[vdW-DF3-opt2] ordered AuIn0.5Al1.5 in No. 115, magnesium dopant on an indium site (Mg_{In}), substituted fraction x = 1/4: near-Fermi-level density of states (DOS, window half-width ≈ 0.4 eV) = 0.304 states/eV per atom
[BEEF-vdW] Nb2Cr3Si in P63/mmc, Ta substituting for Nb, 25% Ta: near-Fermi-level density of states (DOS, window half-width ≈ 0.4 eV) = 0.616 states/eV per atom
[HSE06] Rb2PdP2 in Cmcm: calculated E_gap = 1.89 eV
[r2SCAN] Pd3Ta in No. 11: ΔH_f = -0.48 eV per atom [experiment: Pd3Ta (I4/mmm): formation enthalpy -144.4 kJ/mol (direct synthesis calorimetry at 1473 K)]
[PBEsol] ZnNiCaSr in No. 160, (11-20) surface, thickness t = 8.3 Å (remark: doubtful): near-Fermi-level density of states (DOS, window half-width ≈ 0.2 eV) = 0.575 states/eV per atom
[LAK] WSiC2 in No. 160, neutral carbon vacancy defect (v_{C}) (4-fold site), 28 atoms per supercell: near-Fermi-level density of states (DOS, window half-width ≈ 0.4 eV) = 0.358 states/eV per atom
[r2SCAN] W2VTa3 in No. 123, (110) surface, thickness t = 4.5 Å: work function Φ = 4.61 eV
[HSE06] Pd3V in No. 194 (remark: doubtful: it includes the strain energy of another functional's geometry): ΔH_f = -0.42 eV per atom
[LDA] Pd3TiSr2As4 in No. 115: near-Fermi-level density of states (DOS, window half-width ≈ 0.4 eV) = 0.490 states/eV per atom
[r2SCAN] AgAu4Ba2Si3 in No. 115, neutral barium vacancy defect (v_{Ba}), 30 atoms per supercell: near-Fermi-level density of states (DOS, window half-width ≈ 0.4 eV) = 0.412 states/eV per atom
[r2SCAN] cubic perovskite NiKF3, strontium dopant on a potassium site (Sr_{K}), substituted fraction x = 1/6 (remark: doubtful): total spin magnetic moment of the cell = 0.001 μ_B, largest atomic spin magnetic moment = 1.627 μ_B
[PBEsol] V2TiC2 in No. 166: near-Fermi-level density of states (DOS, window half-width ≈ 0.2 eV) = 0.357 states/eV per atom, shear modulus (VRH average) = 141.3 GPa, E_Hill = 354.1 GPa, C11 = 459.6 GPa, C12 = 119.9 GPa, C13 = 130.9 GPa
[BLYP] Pd2YSi in No. 194 (remark: doubtful: it includes the strain energy of another functional's geometry): ΔH_f = -0.78 eV per atom
[HSE06] Ru3W3NbTa5 in No. 6, neutral tungsten vacancy defect (v_{W}) (site 3 of 3), 24 atoms per supercell (remark: doubtful: the average over energy may be far from the value at the Fermi level itself, and can even change the other way): near-Fermi-level density of states (DOS, window half-width ≈ 0.4 eV) = 0.280 states/eV per atom
[EV93] Mo4W5Nb in No. 123, (110) surface, thickness t = 8.9 Å (remark: doubtful): near-Fermi-level density of states (DOS, window half-width ≈ 0.2 eV) = 0.762 states/eV per atom
[r2SCAN] AlIn2PSb2 in No. 156, neutral antimony vacancy defect (v_{Sb}) (site 1 of 4), 48-atom cell, chemical potentials of the pure elements: E_f = 2.39 eV